Computed values

formula; space group; system; method; remark; result; experimental value
Y6C3Se2S; C2/m; +1% biaxial strain in the (001) plane; r2SCAN; -; "a-axis length 6.569 Å; lattice parameter b 11.38 Å; lattice parameter c 6.821 Å; density 5.225 g/cm^3; mean nearest-neighbor separation 2.633 Å; minimum distance from Se to its nearest neighbors 2.908 Å"; -
InAl2P3; Imm2; +2.4% biaxial strain in the (001) plane; PBEsol; -; "a-axis length 4.050 Å; lattice parameter b 12.15 Å; lattice parameter c 5.451 Å; density 3.240 g/cm^3; mean nearest-neighbor separation 2.406 Å; minimum distance from In to its nearest neighbors 2.533 Å"; -
PdAl; #166; -; r2SCAN; -; "a-axis length 4.317 Å; lattice parameter c 5.283 Å; density 7.793 g/cm^3; mean nearest-neighbor separation 2.642 Å; mean separation ⟨d⟩ between palladium and its 8 closest neighbors 2.643 Å"; PdAl (rhombohedral, R-3): density = 7.75 g/cm³ (298 K, X-ray density, X-ray diffraction)
Pb2CdI6; #162; -1.5% biaxial strain in the (0001) plane; HSE06+D3; -; "a-axis length 7.710 Å; lattice parameter c 7.247 Å; density 5.733 g/cm^3; mean nearest-neighbor separation 3.064 Å; minimum distance from Pb to its nearest neighbors 3.217 Å; longest Pb bond length in the first coordination shell 3.217 Å"; -
Ba3InO; #221; -; r2SCAN; -; "a-axis length 5.506 Å; density 5.399 g/cm^3; mean nearest-neighbor separation 2.981 Å; minimum distance from O to its nearest neighbors 2.753 Å; longest O bond length in the first coordination shell 2.753 Å"; -
Sr3Ti2ZrO9; P-3m1; -; r2SCAN; -; "a-axis length 5.631 Å; lattice parameter c 6.919 Å; density 5.191 g/cm^3; mean nearest-neighbor separation 2.123 Å; minimum distance from Ti to its nearest neighbors 1.940 Å; longest Ti bond length in the first coordination shell 1.973 Å"; -
MgHg2ZnS4; R3m; -; HSE06; -; "a-axis length 4.052 Å; lattice parameter c 39.76 Å; density 5.454 g/cm^3; mean nearest-neighbor separation 2.442 Å"; -
Sn4TiS4Se6; P3m1; at 4 GPa; r2SCAN+D3(BJ); -; "a-axis length 3.660 Å; lattice parameter c 28.44 Å; density 5.662 g/cm^3; mean nearest-neighbor separation 2.584 Å; minimum distance from Sn to its nearest neighbors 2.561 Å; longest Sn bond length in the first coordination shell 2.656 Å"; -
TaPd2Al; #123; +2% biaxial strain in the (001) plane; r2SCAN; -; "a-axis length 2.944 Å; lattice parameter c 7.041 Å; density 11.45 g/cm^3; mean nearest-neighbor separation 2.665 Å; minimum distance from Al to its nearest neighbors 2.599 Å; longest Al bond length in the first coordination shell 2.944 Å"; -
MgZnO2; #141; -; r2SCAN; -; "a-axis length 4.228 Å; lattice parameter c 8.517 Å; density 5.309 g/cm^3; mean nearest-neighbor separation 2.096 Å"; -
Mo3Co3Al2; R32; at 8 GPa; r2SCAN; -; "a-axis length 6.878 Å; lattice parameter c 7.490 Å; density 8.419 g/cm^3; mean nearest-neighbor separation 2.398 Å; minimum distance from Al to its nearest neighbors 2.524 Å; longest Al bond length in the first coordination shell 2.994 Å"; -
Ta6PtSn; #200; -; r2SCAN; -; "a-axis length 5.229 Å; density 16.25 g/cm^3; mean nearest-neighbor separation 2.662 Å"; -
AcSCl; #216; -; r2SCAN; -; "a-axis length 7.060 Å; density 5.561 g/cm^3; mean nearest-neighbor separation 3.057 Å; mean separation ⟨d⟩ between sulfur and its 4 closest neighbors 3.057 Å"; -
calcium squarate; #141; -; r2SCAN; -; "a-axis length 6.899 Å; lattice parameter c 10.21 Å; density 2.079 g/cm^3; mean nearest-neighbor separation 1.366 Å"; a = 6.878, c = 10.201 Å (SrADC type, tetragonal, 300 K, X-ray diffraction)
Co3CuN; #221; -; r2SCAN; -; "a-axis length 3.724 Å; density 8.180 g/cm^3; mean nearest-neighbor separation 2.016 Å"; -
GeSi3; P3m1; +1.2% biaxial strain in the (0001) plane; r2SCAN; -; "a-axis length 3.912 Å; lattice parameter c 6.371 Å; density 3.085 g/cm^3; mean nearest-neighbor separation 2.382 Å; minimum distance from Ge to its nearest neighbors 2.402 Å; longest Ge bond length in the first coordination shell 2.419 Å"; -
TaWGeSi3; #99; -; r2SCAN; -; "a-axis length 3.266 Å; lattice parameter c 8.064 Å; density 10.07 g/cm^3; mean nearest-neighbor separation 2.640 Å; mean separation ⟨d⟩ between tungsten and its 10 closest neighbors 2.670 Å"; -
SrO4; C2/c; -; PBEsol; -; "a-axis length 4.872 Å; lattice parameter b 7.918 Å; lattice parameter c 6.301 Å; density 4.152 g/cm^3; mean nearest-neighbor separation 1.569 Å; lattice parameter β (conventional cell) 93.70 °"; -
Hf4PdZn; #65; -; r2SCAN; -; "a-axis length 4.503 Å; lattice parameter b 11.50 Å; lattice parameter c 4.505 Å; density 12.61 g/cm^3; mean nearest-neighbor separation 2.903 Å"; -
W2Co3Al; #65; -2.4% biaxial strain in the (001) plane; r2SCAN; -; "a-axis length 4.118 Å; lattice parameter b 12.68 Å; lattice parameter c 2.763 Å; density 13.15 g/cm^3; mean nearest-neighbor separation 2.404 Å; minimum distance from Al to its nearest neighbors 2.305 Å"; -
NbAu; #67; -; r2SCAN; -; "a-axis length 3.732 Å; lattice parameter b 4.273 Å; lattice parameter c 8.859 Å; density 13.63 g/cm^3; mean nearest-neighbor separation 2.837 Å"; -
tin(II) sulfide; #36; -; rev-vdW-DF2; -; "a-axis length 4.058 Å; lattice parameter b 11.51 Å; lattice parameter c 4.234 Å; density 5.064 g/cm^3; mean nearest-neighbor separation 2.629 Å"; SnS (herzenbergite, Pnma): density = 5.197 g/cm³ (calculated from X-ray cell)
PdNiGe; #129; -1% uniaxial strain along [001]; r2SCAN; -; "a-axis length 3.623 Å; lattice parameter c 6.152 Å; density 9.780 g/cm^3; mean nearest-neighbor separation 2.382 Å; minimum distance from Ni to its nearest neighbors 2.352 Å; longest Ni bond length in the first coordination shell 2.562 Å"; unstrained PdNiGe (PbFCl type, P4/nmm): a = 3.595, c = 6.272 Å (X-ray diffraction), density = 9.74 g/cm³ (X-ray density, X-ray diffraction)
BaMg6In2; P4/mmm; -; PBEsol; doubtful: the k-mesh, or the interpolation on it, may be too coarse; "a-axis length 4.734 Å; lattice parameter c 10.52 Å"; -
K5AuO2S; #123; -; PBEsol; -; "a-axis length 5.200 Å; lattice parameter c 8.989 Å; density 3.119 g/cm^3; mean nearest-neighbor separation 2.483 Å"; -
Kr; Pm-3n; at 3 GPa; HSE06+D3; -; "a-axis length 6.634 Å; density 3.813 g/cm^3; mean nearest-neighbor separation 3.415 Å; minimum distance from Kr to its nearest neighbors 3.317 Å; longest Kr bond length in the first coordination shell 4.062 Å; volumetric strain -37.45 %"; Kr (solid, Fm-3m) at ambient pressure: density = 2.801 g/cm³ (115.76 K, solid at melting point)
Rb5NaSOTe; #99; -; r2SCAN; -; "a-axis length 5.837 Å; lattice parameter c 11.15 Å; density 2.735 g/cm^3; mean nearest-neighbor separation 2.833 Å"; -
CaCoMnGe2; #119; -; r2SCAN; doubtful; "a-axis length 4.064 Å; lattice parameter c 10.49 Å; density 5.734 g/cm^3; mean nearest-neighbor separation 2.571 Å"; -
W2SnS3Se3; #8; +0.8% biaxial strain in the (001) plane; r2SCAN+D3(BJ); -; "a-axis length 18.11 Å; lattice parameter b 3.376 Å; lattice parameter c 6.600 Å; density 7.124 g/cm^3; mean nearest-neighbor separation 2.494 Å; minimum distance from S to its nearest neighbors 2.449 Å"; -
MgCd2HgSe4; #121; -2.4% biaxial strain in the (001) plane; HSE06; -; "a-axis length 5.949 Å; lattice parameter c 12.63 Å; density 5.688 g/cm^3; mean nearest-neighbor separation 2.599 Å; minimum distance from Cd to its nearest neighbors 2.645 Å; longest Cd bond length in the first coordination shell 2.645 Å"; -
HfSSe; P3m1; at 1.5 GPa; r2SCAN+D3(BJ); -; "a-axis length 3.666 Å; lattice parameter c 17.62 Å; density 7.034 g/cm^3; mean nearest-neighbor separation 2.587 Å; minimum distance from S to its nearest neighbors 2.531 Å; longest S bond length in the first coordination shell 2.545 Å"; -
CrB-type scandium monosilicide; -; -2% uniaxial strain along [010]; r2SCAN; -; "a-axis length 4.012 Å; lattice parameter b 9.696 Å; lattice parameter c 3.666 Å; density 3.402 g/cm^3; mean nearest-neighbor separation 2.568 Å; minimum distance from Sc to its nearest neighbors 2.721 Å"; "ScSi (Cmcm): a = 3.988, b = 9.882, c = 3.659 Å (powder, experimental cell quoted from ICSD 42946, on the paper's own axes); unstrained ScSi (Cmcm): density = 3.363 g/cm³ (X-ray)"